PBE predicts that hexagonal ReMnB4 [P-6m2, no. 187] has a V/N of 8 Å^3/atom. r2SCAN predicts that rhombohedral Ca5La4Pd6 [R3, no. 146] has a V/N of 27 Å^3/atom. r2SCAN gives tetragonal CoNi2ZnN [P4/mmm, no. 123] a V/N of 10 Å^3/atom. r2SCAN+rVV10 predicts that trigonal palladium thiophosphate [P-3m1, no. 164] has a V/N of 23 Å^3/atom. Experiment gives it a volume of 22.54 Å³/atom (diffraction). r2SCAN+rVV10 predicts that NbTeI [C2/m] has a V/N of 29 Å^3/atom. r2SCAN gives monoclinic PtUO4 [C2/m, no. 12] a V/N of 15 Å^3/atom. r2SCAN predicts that SrTiTeO6 [P312] has a V/N of 14 Å^3/atom. r2SCAN+rVV10 gives rhombohedral RbUCl6 [R-3, no. 148] a V/N of 29 Å^3/atom. optB86b-vdW predicts that hexagonal BaPtP [P-6m2, no. 187] has a V/N of 24 Å^3/atom. r2SCAN+rVV10 gives triclinic thallium dihydrogen phosphite [P1, no. 1] a V/N of 14 Å^3/atom. In experiments on TlH2PO3 (Pna21), the volume is 14.14 Å³/atom (150 K, diffraction). PBE gives rhombohedral MnRhIrSi [R-3m, no. 166] a V/N of 14 Å^3/atom. r2SCAN gives trigonal SrAlSnH [P3m1, no. 156] a V/N of 22 Å^3/atom. r2SCAN+U predicts that monoclinic yttrium nickelate [C2/m, no. 12] has a V/N of 11 Å^3/atom. r2SCAN gives orthorhombic lead chlorobromide [Pmn21, no. 31] a V/N of 32 Å^3/atom. r2SCAN+D4 predicts that Nb7Se2 [I4/mmm] has a V/N of 19 Å^3/atom. r2SCAN gives trigonal Sr2LaN2 [P-3m1, no. 164] a V/N of 25 Å^3/atom. r2SCAN gives tetragonal LaIr2Ge2 [I4/mmm, no. 139] a V/N of 19 Å^3/atom. r2SCAN gives orthorhombic TaRhGe [Pnma, no. 62] a V/N of 15 Å^3/atom. r2SCAN+rVV10 predicts that orthorhombic MgIn2Te3 [Immm, no. 71] has a V/N of 29 Å^3/atom. r2SCAN gives Rb2Te3 [Pnma] a V/N of 42 Å^3/atom. When Rb2Te3 (Pnma) is measured, the volume is 40.83 Å³/atom (diffraction). r2SCAN predicts that tetragonal SrCu2Ga2 [I4/mmm, no. 139] has a V/N of 19 Å^3/atom. r2SCAN+rVV10 predicts that orthorhombic La2BeSi5 [Amm2, no. 38] has a V/N of 19 Å^3/atom. r2SCAN gives orthorhombic TiSnSb [Fddd, no. 70] a V/N of 22 Å^3/atom. As measured, it has a volume of 21.56 Å³/atom (diffraction). r2SCAN+rVV10 predicts that KAuSnS4 [P-1] has a V/N of 31 Å^3/atom. r2SCAN+rVV10 gives SrHgSiS4 [Ama2] a V/N of 24 Å^3/atom. r2SCAN+rVV10 gives cubic K2TlAsS3 [P213, no. 198] a V/N of 28 Å^3/atom. r2SCAN predicts that monoclinic Li2SnF4 [C2/m, no. 12] has a V/N of 12 Å^3/atom. r2SCAN+rVV10 predicts that rhombohedral KSn3SbTe5 [R3m, no. 160] has a V/N of 33 Å^3/atom. r2SCAN+rVV10 gives Ag2BaS2 [P-3m1] a V/N of 24 Å^3/atom. As measured, it has a volume of 23.97 Å³/atom (diffraction). r2SCAN gives rhombohedral HoBiHg2O6 [R-3, no. 148] a V/N of 14 Å^3/atom. r2SCAN+rVV10 gives CsBaBi [P4/nmm] a V/N of 54 Å^3/atom. PBEsol predicts that cubic CaZrPt [F-43m, no. 216] has a V/N of 24 Å^3/atom.